| compound | symmetry | system | experiment | functional | remark | result |
|---|---|---|---|---|---|---|
| diamond-cubic germanium | - | (111) facet, 13.3 Å layer with hydrogen surface passivation | - | DFT (PBE) | - | centre-to-centre vertical distance between the film's highest and lowest atoms other than hydrogen 10.69 angstrom; d_min (non-H atoms only) 2.482 angstrom |
| MnCoNi2B2 | Fmm2 | (110) surface, 7.2 Å film | - | PW91 | doubtful: it includes the strain energy of another functional's geometry | surface energy per unit area 2.46 J m⁻² |
| SnGeSi | Pm | - | - | DFT (PBE) | - | lattice parameter a 5.957 angstrom; b lattice parameter 4.211 angstrom; lattice constant c 12.66 angstrom |
| AlScGaN3 | I4mm, no. 107 | (110) facet, 8.6 Å thick film | - | DFT (PBEsol) | - | surface energy per unit area 1.06 J m⁻² |
| orthorhombic CaTiO3 | Pnma | (100) surface, 5.4 Å film | - | DFT (PBEsol) | - | ionization potential (IP) 6.25 eV |
| orthorhombic magnesium silicon nitride | - | - | band gap = 5.6 eV (X-ray emission and absorption) | DFT (PBE) | - | calculated widest DOS gap near the Fermi level EF 3.988 eV; calculated E_LUMO − E_HOMO 3.988 eV |
| NiCuAl | - | (110) slab, approximately 12 Å thick, with In on the outermost Al sites | - | DFT (PBEsol) | - | calculated bandgap 0.00 eV |
| BiSb3Se3Te3 | Cm | Br substituting for Se (next to 6 Sb), 1 in 9 | - | PBE+D3(BJ) | - | lattice parameter a 7.406 angstrom; b lattice parameter 4.216 angstrom; lattice constant c 19.09 angstrom; average bond length at the dopant site (6 nearest neighbors) 3.139 angstrom; ΔV/V (per-atom volumes) 1.262 % |
| WMoTe4 | P-6m2 | neutral W vacancy, 24-atom cell, from the pure elements | - | rev-vdW-DF2 | - | defect formation enthalpy ΔHf 2.36 eV |
| TiNiGeSi | Pmn21, no. 31 | (100) facet, 7.7 Å thick film | - | DFT (r2SCAN) | - | work function 4.35 eV |
| HfZrGeTiO8 | I-4, no. 82 | Nb_Hf defect, substituted fraction x = 1/4 | - | SevenNet-0 (machine-learned potential) | - | energy of substitution 3.30 eV |
| Hf4Ni4SiGe3 | P-43m, no. 215 | - | - | DFT (r2SCAN) | doubtful: it includes the strain energy of another functional's geometry | excess enthalpy over a mechanical mixture of F-43m HfNiSi and F-43m HfNiGe -0.231 meV per atom |
| thortveitite-type indium digermanate | - | (110) facet, 5.2 Å thick film | - | vdW-DF2 | - | conduction band minimum below the vacuum level 6.15 eV |
| GeSi9 | Cm, no. 8 | V_Si[0] defect (site 5 of 9), calculated in a cell of 30 atoms | - | DFT (PBEsol) | - | average outward movement of the atoms coordinating the defect site -0.288 angstrom; maximum host-atom displacement Δr_max 0.478 angstrom |
| InScN2 | P3m1 | neutral In interstitial, under -1% of biaxial strain in the (0001) plane, 36-atom cell | - | DFT (PBEsol) | - | calculated widest DOS gap near the Fermi level EF 0.595 eV; calculated E_LUMO − E_HOMO 0.000 eV |
| InTe | P-6m2 | sheet, 3 layers | - | DFT (LDA) | - | hole eff. mass (directional harmonic avg.) 0.892 m_0 |
| CoAgAl2 | P4/mmm, no. 123 | -2.4% biaxial strain in the (001) plane, indexed on the ordered cell | - | DFT (PBEsol) | - | electronic density of states near the Fermi level (within about 0.4 eV) 0.395 states/eV per atom; spin polarization near the Fermi level 9.57 %; maximum local spin moment 0.424 μ_B |
| In3PAs2 | P3m1, no. 156 | - | - | DFT (PBE) | - | lattice parameter a 4.321 angstrom; lattice constant c 10.59 angstrom |
| SnCa3Hf4O12 | Im-3, no. 204 | - | - | DFT (PBE) | doubtful: it includes the strain energy of another functional's geometry | E_f -3.16 eV per atom |
| BaSrHfZrO6 | P2/m, no. 10 | - | - | SevenNet-l3i5 (machine-learned potential) | - | E_f -3.29 eV per atom |
| ZnGaPS | R3m, no. 160 | - | - | DFT (r2SCAN) | - | calculated Eg^dir 2.446 eV |
| Ta2O5 | Pmmn | (010) surface, 6.6 Å film | - | PET-OMAD-S (machine-learned potential) | doubtful | surface energy per unit area 0.78 J m⁻² |
| GeSnSi4N8 | Pm, no. 6 | - | - | DFT (PBEsol) | - | average volume per atom 11.6 Å3/atom |
| WNbS3Te | P3m1, no. 156 | Cl_S defect (site 2 of 3), substituted fraction x = 1/12 | - | PBE+D3(BJ) | - | lattice parameter a 3.296 angstrom; lattice constant c 12.50 angstrom; average bond length at the dopant site (3 nearest neighbors) 2.513 angstrom; ΔV/V (per-atom volumes) 1.886 % |
| silver chromium disulfide (AgCrS2) | R3m, no. 160 | (11-20) facet, 6.9 Å thick film | - | DFT (PBE) | doubtful: it includes the strain energy of another functional's geometry | surface energy per unit area 0.65 J m⁻² |
| galena (lead monosulfide) | Fm-3m, no. 225 | - | shear modulus = 31.9 GPa (galena, 298 K, isotropic average), Young's modulus = 84 GPa (cubic, 293 K, polycrystal average from single-crystal data), C11 = 127 GPa (rock salt, 300 K), C12 = 29.8 GPa (galena, single crystal, 298 K), C44 = 23 GPa (300 K), Poisson's ratio = 0.28 (galena, isotropic mean value for mineral) | rev-vdW-DF2 | - | Hill shear modulus 29.93 GPa; E_VRH 75.33 GPa; C11 124.3 GPa; C12 15.76 GPa; C44 19.63 GPa; Poisson's ratio (Voigt–Reuss–Hill average) 0.258 |
| C54-titanium disilicide | - | - | - | DFT (r2SCAN) | - | electronic density of states near the Fermi level (within about 0.4 eV) 0.330 states/eV per atom |
| Si2CGe | P3m1, no. 156 | (11-20) facet, 6.9 Å thick film | - | DFT (PBE) | - | conduction band minimum below the vacuum level 4.29 eV |
| copper (Cu) | Fm-3m, no. 225 | Cu_i[0] defect, 27-atom cell, chemical potentials of the pure elements | - | EAM (force field) | - | defect formation enthalpy ΔHf 4.40 eV |
| ScAlO3 | C2/m | (100) surface, 18.5 Å film | - | DFT (PBEsol) | - | ionization potential (IP) 6.47 eV |
| Co2GeSi | P21, no. 4 | - | - | DFT (PBE) | doubtful: it includes the strain energy of another functional's geometry | E_f -0.27 eV per atom |
| Co4HfZrSi4 | C2/m | (010) surface, 5.6 Å film | - | PW91 | - | work function 4.51 eV |